Q: What does DFT-PBEsol give for a 2D form of Br1 P1 Zn2 (uniaxially strained by -0.75% along a shortest lattice vector)?
A: The ΔE vs. the undeformed cell is 0.395 meV per atom and the uniaxial stress as force per unit width (positive for tension) is -0.414 N/m.

Q: What does DFT (LDA) give for Cd1 Cu2 Ge3 O6 (P4mm, no. 99)?
A: The DOS within ~0.4 eV of E_F is 0.214 states/eV per atom.

Task: estimate the DFT-r2SCAN result for ordered Ga₀.₇₅Al₀.₂₅Sb (Pmm2, no. 25) (remark: doubtful).
Answer: electron effective mass m* 0.04 m₀

Task: estimate the DFT-PBEsol result for Co2 Cu1 Li3 O6 (C2/m, no. 12).
Answer: net magnetization 0.15 μ_B/atom

Task: estimate the MACE-MPA-0 (machine-learned potential) result for Al1 Ga4 In1 N6 (P3m1, no. 156).
Answer: volume 12.2 Å^3/atom

Q: What does PET-OMat-S (machine-learned potential) give for C1 Mo1 N1 Ti1 (R3m, no. 160)?
A: The bulk modulus B_0 is 272 GPa.

Q: What does revPBE give for MgZn3O4 (Cm) (at 5 GPa)?
A: The volume is 12.2 Å^3/atom.

Q: What does PBE0 give for Al3P2As (Imm2)?
A: The calculated bandgap is 2.85 eV.

Task: estimate the SCAN result for Mn1 Nb1 O6 Ta1 (P4₂nm, no. 102).
Answer: largest local magnetic moment (spin contribution) 4.415 Bohr magnetons

Task: estimate the DFT-PBE result for Co3 Fe4 (R3, no. 146) (external pressure of 10 GPa).
Answer: largest local magnetic moment (spin contribution) 2.435 Bohr magnetons

Task: estimate the DFT-PBE result for H3 K1 Ti1 (Pm-3m, no. 221) (remark: not the ground state; doubtful).
Answer: DOS within ~0.4 eV of E_F 0.701 states/eV per atom

Task: estimate the DFT-PBE result for B2 Co3 Ni1 (Fmm2, no. 42) (-0.75% uniaxial deformation along [010]).
Answer: net magnetization 0.45 μ_B/atom

Task: estimate the MACE-MPA-0 (machine-learned potential) result for a sheet of W3S4Se2 (+3% biaxial strain in its plane).
Answer: ΔE vs. the undeformed cell 23.13 meV per atom and mean in-plane 2D stress (positive = tensile) 3.861 N/m

Task: estimate the PET-OMat-S (machine-learned potential) result for Al7 Sn1 (P4/mmm, no. 123) (remark: without LO-TO splitting).
Answer: highest phonon wavenumber at q = 0 (without LO–TO splitting) 283 1/cm

Task: estimate the PET-OMat-S (machine-learned potential) result for O12 Ru2 Sr6 Zn1 (C2/m, no. 12).
Answer: volume 14.3 Å^3/atom

Q: What does PBEsol+D3 give for As1 I4 Li1 (C2/m, no. 12)?
A: The calculated minimum direct band gap is 1.372 eV.

Task: estimate the DFT-r2SCAN result for ordered FeS₀.₂₅Te₀.₇₅ (Pmm2, no. 25) (biaxially strained by -1% in the (100) plane).
Answer: calculated bandgap 0.00 eV

Task: estimate the HSE06@PBE result for ordered Ga₀.₅Al₀.₅N (P3m1, no. 156) (-1.5% biaxial strain parallel to (0001), zero out-of-plane strain).
Answer: calculated bandgap 3.89 eV

Task: estimate the PET-OMat-S (machine-learned potential) result for Hf3 N5 Nb2 (R-3m, no. 166).
Answer: elastic modulus C44 172.4 GPa, polycrystalline Poisson's ratio ν (Hill average) 0.298, longitudinal wave velocity of the polycrystalline aggregate 6.077 km/s, S-wave velocity of the polycrystalline material 3.258 km/s and elastic Debye temperature θ_D 481.1 K

Q: What does DFT-PBEsol give for Mo2RhPt (P3m1)?
A: The volume is 14.9 Å^3/atom.

Q: What does HSE06@PBE give for a 2D form of Mo1 Se2?
A: The valence band maximum below the vacuum level is 5.39 eV.

Experiment gives BN (hexagonal (layered), P63/mmc) a smallest direct gap of 6.42 eV (film, 300 K, photocurrent excitation spectroscopy).
Task: estimate the DFT (LDA) result for h-BN (P6₃/mmc, no. 194) (biaxially strained by -0.75% in the (0001) plane).
Answer: calculated minimum direct band gap 3.429 eV

In experiments on Pt1 Si1 (Pnma), the volume is 14.95 Å³/atom (diffraction).
Task: estimate the DFT-r2SCAN result for Pt1 Si1 (Pm-3m, no. 221).
Answer: volume 14.3 Å^3/atom

Q: What does DFT-PBEsol give for ordered W₀.₂₅Mo₀.₇₅N (P-3m1, no. 164) (-0.75% uniaxial deformation along [0001])?
A: The volume is 9.8 Å^3/atom.

Task: estimate the DFT-PBEsol result for Mo1 N4 Nb2 Ti1 (P-3m1, no. 164) (biaxially strained by -1.5% in the (0001) plane).
Answer: ε_⊥ (normal to the (0001) plane) 0.707 %

Q: What does SevenNet-0 (machine-learned potential) give for As2 Ga1 N4 Sb5 (P31m, no. 157) (remark: without LO-TO splitting)?
A: The highest phonon wavenumber at q = 0 (without LO–TO splitting) is 500 1/cm.

Task: estimate the PET-OMat-S (machine-learned potential) result for ordered MgS₀.₂₅Te₀.₇₅ (P-4m2, no. 115) (biaxially strained by -0.75% in the (001) plane).
Answer: ΔE vs. the undeformed cell 0.411 meV per atom and direction-averaged in-plane stress σ_ip (positive for tension) -0.283 GPa

Q: What does r2SCAN+D3(BJ)-ATM give for Li2In2SeS3 (C2)?
A: The electron effective mass m* is 0.30 m₀.

Task: estimate the DFT-PBEsol result for Ba1 Hg1 O2 (R-3m, no. 166).
Answer: elastic modulus C33 140.4 GPa and elastic modulus C44 5.44 GPa

Task: estimate the PET-OMat-S (machine-learned potential) result for GeSi3O8 (Cmmm) (-0.75% uniaxial strain along [010]).
Answer: volume 8.4 Å^3/atom

Q: What does DFT-PBEsol give for F1 La1 Mg2 Te3 (P-6m2, no. 187) (biaxially strained by +0.8% in the (0001) plane)?
A: The a is 4.256 Å, the c lattice constant is 11.16 Å, the crystallographic density D_x is 5.588 g/cm^3, the average distance from each atom to its closest neighbor is 2.810 Å, the shortest center-to-vertex distance in the Mg coordination polyhedron is 2.942 Å and the largest Mg–ligand distance in the first coordination shell is 2.984 Å.

Q: What does DFT-PBEsol give for ordered Mg₀.₅Cd₀.₅S₀.₆₂₅Se₀.₃₇₅ (R3m, no. 160) (in the Mg₄Zn₄S₅Se₃ lattice)?
A: The electron effective mass m* is 0.20 m₀.